CaAg2 in P6/mmm by DFT-r2SCAN => atomic volume 23 Å^3/atom; vs measured: CaAg2 (Imma): volume = 23.05 Å³/atom (diffraction)
La4MgO4Te3 in R-3m by DFT-r2SCAN => E_f -2.8 eV per atom
ordered Cs0.5Li0.5Cl in P3221 by DFT-HSE06 => calculated band gap 6.5 eV
NaOH in R-3 by DFT-PBE => B_0 17 GPa
NaBeSb in P63/mmc by DFT-r2SCAN => atomic volume 23 Å^3/atom; vs measured: volume = 23.10 Å³/atom (diffraction)
LaF3 in P63/m by DFT-r2SCAN => net magnetic moment μ 0.0 μ_B/atom
Pd3Zn4 in P-1 by DFT-r2SCAN => theoretical density 9.85 g cm⁻³, decomposition energy ΔE_d (compound minus competing phases) 18 meV atom⁻¹, E_coh per atom 3.11 eV per atom, Fermi-level density of states 0.25 per eV per atom
NaMnBr3 in R-3 by r²SCAN+U => energy difference ΔE = E(AFM) − E(FM) with both states in the same structure -0.6 meV per magnetic atom, Δ(E_AFM − E_FM) per +1% volumetric strain 0.04 meV per magnetic atom, ratio of local moment magnitudes in the ferromagnetic state to those in the antiferromagnetic state 1.00, relative volume excess of the ferromagnetic state over the antiparallel spin state 0.02 %
CsAuTe in Pmma by DFT-r2SCAN => E_f -0.8 eV per atom
Ba4Nb2O9 in P-3m1 by DFT-HSE06 => atomic volume 17 Å^3/atom
ordered Mg0.5Cd0.5Se in I-42d by r²SCANh => calculated smallest valence-to-conduction band separation at the same k-point 2.67 eV, theoretical density 4.47 g cm⁻³, decomposition energy ΔE_d (compound minus competing phases) 4 meV atom⁻¹
Cs2NaLuF6 in Fm-3m by DFT-r2SCAN => E_f -3.6 eV per atom
ScCuGe in P63mc by DFT-r2SCAN => theoretical density 6.16 g cm⁻³, decomposition energy ΔE_d (compound minus competing phases) -73 meV atom⁻¹, E_coh per atom 4.64 eV per atom, Fermi-level density of states 0.12 per eV per atom
Fe9Co7 in Pm-3m by DFT-r2SCAN => theoretical density 8.30 g cm⁻³, decomposition energy ΔE_d (compound minus competing phases) -5 meV atom⁻¹, E_coh per atom 4.90 eV per atom, Fermi-level density of states 0.21 per eV per atom
ScRe4Si2 in P42/mnm by DFT-PBEsol => E_f -0.5 eV per atom
TcF4 in Fdd2 by a study of an altermagnet's splitting in HSE06 (with r²SCAN's k-mesh correction) (remark: from a coarse k-mesh) => mean AM spin splitting at the HSE06 level 0.037 eV
Ni2MnSi in I4/mmm by DFT-r2SCAN => atomic volume 11 Å^3/atom
NaLi2WO3F3 in P21/m by r²SCAN+rVV10 => calculated smallest valence-to-conduction band separation at the same k-point 4.50 eV
PtC2O2Cl2 in Cmcm by r²SCAN, of the electrons alone => index of refraction (n) 1.605, birefringence Δn 0.020
EuBi(BO3)2 in R-3 by r²SCAN+rVV10 (remark: the magnetic order is undecided) => maximum local magnetic moment 6.00 Bohr magnetons, magnetization 0.55 T, energetic preference for ferromagnetism over the lowest-lying alternative ordering 0.0 meV per magnetic atom
ZnGe5As2 in P2 by r²SCAN+rVV10 (remark: the crystal is unstable) => energy release (−ΔE) on reactive uptake of O2 5.74 eV per molecule
Mn2Ni3As3 in P63/mcm by DFT-r2SCAN => E_f -0.2 eV per atom
double perovskite Ba2NiMoO6 by DFT-r2SCAN => theoretical density 6.69 g cm⁻³, decomposition energy ΔE_d (compound minus competing phases) -24 meV atom⁻¹, E_coh per atom 5.66 eV per atom
Na6BiSb in R-3m by DFT-PBE => atomic volume 28 Å^3/atom
Hf3Fe2IrSb3 in Imm2 by DFT-PBE => theoretical density 11.17 g cm⁻³, decomposition energy ΔE_d (compound minus competing phases) -58 meV atom⁻¹, E_coh per atom 5.48 eV per atom, Fermi-level density of states 0.74 per eV per atom
KNa5Bi2 in R-3m by r²SCAN+rVV10 => E_f -0.5 eV per atom
Ti3TlH3 in Pm-3n by DFT-r2SCAN => atomic volume 11 Å^3/atom
PaCoGeH2 in P-6m2 by r²SCAN+rVV10 => net magnetic moment μ 0.0 μ_B/atom
Be2CoMnO4 in I-4 by DFT-r2SCAN => E_f -2.2 eV per atom
Cs3OCl in R-3 by DFT-r2SCAN => net magnetic moment μ 0.0 μ_B/atom
cubic RbClO4 in F-43m by DFT-HSE06 => calculated band gap 7.2 eV
TlSO2Cl in P21 by DFT-HSE06 => calculated smallest valence-to-conduction band separation at the same k-point 3.83 eV, theoretical density 3.70 g cm⁻³